Within PET-OMat-S (machine-learned potential), ordered Sn0.25Si0.75 in R3m, No. 160 is found to have a volume of 24 Å³ per atom.

Si3C in P-4m2, No. 115 was studied in MEAM (force field), where its volume equals 15 Å³ per atom.

Within DFT (LDA), ilmenite-type MgSnO3 in R-3 is found to have a volume of 11 Å³ per atom.

HfNbTiGeO8 in P222, No. 16 was studied in DFT-PBEsol, where its volume equals 10 Å³ per atom.

zinc-blende CdTe in F-43m, No. 216 was studied in DFT-PBEsol, where its volume equals 34 Å³ per atom. When it is measured, the volume is 34.01 Å³/atom (diffraction).

Within DFT-PBEsol, wurtzite SiC is found to have a volume of 10 Å³ per atom. As measured, it has a volume of 10.34 Å³/atom (diffraction).

BaPbHf2O6 in P4/mmm, No. 123 was studied in DFT-PBE, where its volume equals 15 Å³ per atom.

GeBi2Te4 in R-3m, No. 166 was studied in rev-vdW-DF2, where its volume equals 33 Å³ per atom. Measurements on it find a volume of 29.61 Å³/atom (diffraction).

schiavinatoite (BNbO4) was studied in PET-OMAD-S (machine-learned potential), where its volume equals 9 Å³ per atom. As measured, it has a volume of 8.81 Å³/atom (diffraction).

Within DFT-PBE, CoNi2B3 in C2/m is found to have a volume of 8 Å³ per atom.

BaLi2GeS4 in I-42m, No. 121 was studied in PET-OMAD-S (machine-learned potential), where its volume equals 22 Å³ per atom.

Mo2CSi in P-6m2, No. 187 was studied in DFT-PBEsol, where its volume equals 12 Å³ per atom.

α-SnS in Pnma was studied in DFT-PBE, where its volume equals 26 Å³ per atom. In experiments on it, the volume is 24.54 Å³/atom (diffraction).

α-PbO2-type GeO2 was studied in DFT-PBEsol, where its volume equals 9 Å³ per atom. Experiment gives GeO2 (P42/mnm) a volume of 9.26 Å³/atom (diffraction).

Within DFT-PBEsol, LiSn2As2 in R-3m, No. 166 is found to have a volume of 23 Å³ per atom.

Within PBE+D3(BJ), NbSe2 in P63/mmc, No. 194 is found to have a volume of 21 Å³ per atom. Experimentally, it has a volume of 21.44 Å³/atom (diffraction).

dhcp Co was studied in EAM (force field), where its volume equals 11 Å³ per atom. In the lab, Co (Fm-3m) shows a volume of 11.13 Å³/atom (diffraction).

Within DFT-PBE, ordered GaP0.8Sb0.2 in Cm, No. 8 is found to have a volume of 23 Å³ per atom.

beta-MoGe2 in I4/mmm was studied in PET-OMat-S (machine-learned potential), where its volume equals 15 Å³ per atom. When MoGe2 (Pnma) is measured, the volume is 15.65 Å³/atom (diffraction).

Within DFT-PBE, Sn3Ge8Si3 in Cm, No. 8 is found to have a volume of 25 Å³ per atom.

Within PBE+D3(BJ), BiSbTe3 in P2/m, No. 10 is found to have a volume of 32 Å³ per atom.

Within PET-OMAD-S+D3(BJ) (machine-learned potential), ordered Sb2Se1.5Te1.5 in P1, No. 1 is found to have a volume of 27 Å³ per atom.

Within GFN1-xTB (tight binding), ordered Ge0.8Sn0.1Si0.1 in Cm, No. 8 is found to have a volume of 25 Å³ per atom.

Within DFT-PBEsol, chalcopyrite AgInS2 in I-42d is found to have a volume of 24 Å³ per atom. In experiments on AgInS2 (I-42d), the volume is 24.16 Å³/atom (diffraction).

Within PET-OMat-S (machine-learned potential), Al2InN3 in P-3m1, No. 164 is found to have a volume of 10 Å³ per atom.

Within DFT-PBEsol, Cs2CrFeCl6 in C2/m is found to have a volume of 26 Å³ per atom.

CsRbHfF6 in P3m1, No. 156 was studied in DFT-PBE, where its volume equals 20 Å³ per atom.

Ag3Al in Pmmn was studied in PET-OMat-S (machine-learned potential), where its volume equals 17 Å³ per atom.

C2Si in P3m1, No. 156 was studied in non-SCC DFTB (tight binding), where its volume equals 9 Å³ per atom.

Within DFT-PBE, zinc-blende GaP in F-43m, No. 216 is found to have a volume of 21 Å³ per atom. Experimentally, it has a volume of 20.24 Å³/atom (diffraction).

Within EAM (force field), Fe3Co3NiPd2 in P31m, No. 157 is found to have a volume of 12 Å³ per atom.

Within DFT-PBE, AuCl in I41/amd, No. 141 is found to have a volume of 28 Å³ per atom.